Computed values

According to r2SCAN meta-GGA, Ca4TlPb3 (I4/mmm) has a volume of 29 Å³/atom.
At the r²SCAN+U level, CrBe2CuO4 (P-3m1, no. 164) shows a net moment of 0.0 μB/atom.
According to G₀W₀@r²SCAN, SrI2·6H2O (P321, no. 150) (gap: G0W0) has a calculated least direct gap by G0W0, before the exciton of 6.06 eV.
At the r2SCAN meta-GGA level, the (100) face of WYLa2O3N3 (P2_1, no. 4) shows an ionization energy of 4.6 eV.
At the r²SCAN+U level, V3Nb6O11 (R-3m, no. 166) shows an energy of formation of -2.3 eV/atom.
At the HSEsol level, SnAl2O5 (Cm, no. 8) shows a volume of 12 Å³/atom.
At the HSE06 hybrid DFT level, GeTe (R-3m, no. 166) shows a calculated band gap of 0.0 eV. In the lab, GeTe (amorphous) shows an optical gap of 0.5 eV (300 K, photon energy where absorption coefficient is 100 cm-1, optical absorption).
According to r2SCAN meta-GGA, NbTiN2 (P4/mmm, no. 123) has a bulk modulus of 312 GPa.
According to r²SCAN+rVV10, Cu4PtPd2IrAs (Amm2, no. 38) has a net moment of 0.0 μB/atom.
According to r2SCAN meta-GGA, the (11-21) face of WIn2O4 (P-3m1, no. 164) (remark: perhaps lowered by a distortion) has a surface energy of 0.1 J/m2.
According to r2SCAN meta-GGA, TaAsP (C2/m, no. 12) has a density of 9.39 g/cm³, a cohesive energy of 5.35 eV/atom and a states at Fermi level of 0.076 per eV per atom.
At the r²SCAN+rVV10 level, the (010) face of Cd2MgRbCsTe4 (Ima2, no. 46) shows a surface energy of 0.3 J/m2.
According to HSE06 hybrid DFT, ordered KMg0.75Zn0.25As (P-42m, no. 111) has a calculated least direct gap of 1.75 eV.
At the r²SCAN with the coupling to phonons level, LaZn2 (Imma) shows a Sommerfeld coefficient γ in r2SCAN of 13.04 mJ/(mol K²).
At the r2SCAN meta-GGA level, CoNiPt (Imm2) shows a largest atomic moment of 2.12 μB, a magnetisation of 0.97 T, a size of the spin polarisation at Fermi level of 59 % and a lead of parallel spins over the best other order of 97 meV per magnetic atom.
According to r2SCAN meta-GGA, the (210) face of ordered Mg0.75Zn0.25S (P-43m, no. 215) has a surface energy of 0.9 J/m2.
According to r²SCAN+rVV10, Ag2HgAl2 (I4/mmm) has a net moment of 0.0 μB/atom.
According to Boltzmann equation in r²SCAN+rVV10, Cd3Ag2SiSe6 (Cc, no. 9) (temperature: 300) has a mean width of the phonons, as a share of their frequency, in r2SCAN with dispersion forces at 300 K of 10.3 %.
At the r²SCAN+rVV10 level, Ac3GeSe2 (Immm, no. 71) shows a net moment of 0.0 μB/atom.
According to r2SCAN meta-GGA, alpha-HgS (P3121) has a net moment of 0.0 μB/atom.
At the r2SCAN meta-GGA level, ordered Hf0.75Ti0.25NiGe (Pm, no. 6) shows a density of 10.37 g/cm³, an energy above competing phases of 44 meV/atom, a cohesive energy of 5.57 eV/atom and a states at Fermi level of 0.12 per eV per atom.
At the r²SCAN's bands fitted to HSE06's (with spin-orbit coupling) level, wurtzite HgTe shows a band gap of the bands used, in HSE06 with spin-orbit coupling, negative for an overlap of 0.00 eV.
According to r²SCAN+U, TiVO4 (P-421m) has a lowest optical vibration at Γ of -63 cm⁻¹.
At the r²SCAN, without spin-orbit coupling, over all directions level, thortveitite-type In2Si2O7 shows a mean electron mass of 0.39 m_e.
According to HSE06 hybrid DFT, Nb2LaCaO3N3 (Pm, no. 6) has an energy of formation of -2.2 eV/atom.
At the r2SCAN meta-GGA level, the (110) surface of CaAs2O6 (C2/c) shows a surface energy of 0.5 J/m2.
At the r2SCAN meta-GGA level, Pd3AuSb6Te2 (R-3) shows a bulk modulus of 88 GPa.
According to r²SCAN+rVV10, Y3SbTe6 (C2/m, no. 12) has a lowest optical vibration at Γ of 46 cm⁻¹, a highest vibration at Γ, with the longitudinal shift of 196 cm⁻¹ and a mean frequency of the polar vibrations of 65 cm⁻¹.
According to r²SCAN+rVV10, the (100) face of Cd2AsI (I-42d, no. 122) has a surface energy of 0.4 J/m2.
According to r2SCAN meta-GGA, BeHf2C2 (R3m, no. 160) has an energy of formation of -0.8 eV/atom.
At the r2SCAN meta-GGA level, 3R-NbS2 (R3m, no. 160) shows a least plasma energy over polarisations of 0.59 eV, a ratio of the second-greatest to the greatest of the three principal plasma energies of 1, a share of sunlight that a flat surface absorbs of 69 %, a transmittance of daylight through a film 10 nm thick of 68 %, a plasmonic quality −ε1/ε2 at 633 nm of 0.00 and a reflectance at 633 nm of 25 %.
According to r²SCAN+rVV10, NaCl-type SnSe has a volume of 27 Å³/atom. Experimentally, it has a volume of 27.27 Å³/atom (diffraction).